compound	symmetry	system	experiment	method	remark	result
ScPb2NbO6	Pmm2	-	-	SevenNet-l3i5 (machine-learned potential)	-	cell volume per atom 14.4 Å3/atom
Ba2ZrPbO6	P4/mmm	-	-	RPBE	doubtful: it includes the strain energy of another functional's geometry	formation energy -2.29 eV atom⁻¹
YSc6N7	C2/m	-	-	DFT-PBEsol	-	cell volume per atom 11.6 Å3/atom
ScNbInC	P-6m2	-	-	DFT-PBE	-	DOS within ~0.2 eV of EF 0.381 states/eV per atom
C54 RuAl2	-	-	-	DFT-r2SCAN	without LO-TO splitting	highest Γ-point phonon frequency 477 1/cm
PbZr3O4F6	Fm-3m	-	-	DFT-PBEsol	without LO-TO splitting	highest Γ-point phonon frequency 652 1/cm
rock-salt MgS	Fm-3m	-	-	PBE+D3(BJ)	-	calculated smallest valence-to-conduction band gap at the same k-point 3.639 eV
AlBN2	P-6m2	-	-	PBE+D3(BJ)	-	average electron effective mass 0.77 m0
TiCoCuAl	P4mm	-	-	MACE-MPA-0 (machine-learned potential)	doubtful: it relaxed to a cell whose proportions differ from the given one's by over 8%	bulk modulus B0 144 GPa
BiScO3	Pm-3m	-	-	DFT-PBEsol	-	formation energy -2.12 eV atom⁻¹
CaMgFeH6	F-43m	-	-	DFT-PBEsol	-	cell volume per atom 8.2 Å3/atom
K2AgVSe4	Fddd	-3% (001) biaxial strain	K2AgVSe4 (Fddd): a = 5.972, b = 13.302, c = 23.099 Å (diffraction, on the paper's own axes)	DFT-PBEsol	-	lattice constant a 5.700 Å; cell parameter along the b axis 12.79 Å; c lattice constant 23.40 Å; D_calc 4.306 g/cm³; average distance from each atom to its closest neighbor 2.562 Å; shortest V–X distance (X in the first shell) 2.302 Å
wurtzite GaP	P63mc	-	-	AM05	doubtful: it includes the strain energy of another functional's geometry	E − E(R-3m) -118.8 meV atom⁻¹
K2Y2S3O	Pm	-	-	DFT-r2SCAN	doubtful	average electron effective mass 0.61 m0
SrMnTiSe4	Imma	+1.5% (001) biaxial strain	-	DFT-PBEsol	-	distance from Ti to its farthest first-shell neighbor 2.658 Å; strain component in the direction normal to (001) -1.492 %
LaPd2Ge2	I4/mmm	uniaxial strain ε = +3% along [100]	-	DFT-PBE	-	DOS within ~0.2 eV of EF 0.547 states/eV per atom; elastic strain energy 5.532 meV atom⁻¹; σ_uniaxial (tensile > 0) 3.132 GPa
ordered Zr0.5Ti0.5O2	I-4m2	-	-	DFT-PBEsol	-	cell volume per atom 12.7 Å3/atom
Ca2Pb3Sn3	P-4m2	+0.75% (001) biaxial strain	-	PET-OMAD-S (machine-learned potential)	-	elastic strain energy 0.494 meV atom⁻¹; average in-plane stress (σxx + σyy)/2 (tensile > 0) 0.366 GPa
GeSi3	R3m	at 0.5 GPa	-	DFT-PBE	-	cell volume per atom 21.2 Å3/atom
GeSnS2Se2	-	free-standing 2D crystal, biaxial in-plane strain ε = -2.4%	-	DFT-HSE06	-	VBM depth below vacuum 6.02 eV
Mn6AlGaC2	P4/mmm	constrained to the Mn6InGaC2 lattice	-	DFT-r2SCAN	-	calculated band gap 0.00 eV
InGaS2	-	sheet, +3% biaxial strain in its plane	-	DFT (LDA)	-	calculated smallest valence-to-conduction band gap at the same k-point 1.493 eV
BaPbSn2O6	P4/mmm	uniaxial strain ε = -0.5% along [001]	-	SevenNet-0 (machine-learned potential)	-	cell volume per atom 14.3 Å3/atom
ZnCdCuO3	P4mm	-	-	HSE03	doubtful: a missing or small moment may come from starting with too little spin, or none	net magnetization 0.00 μ_B/atom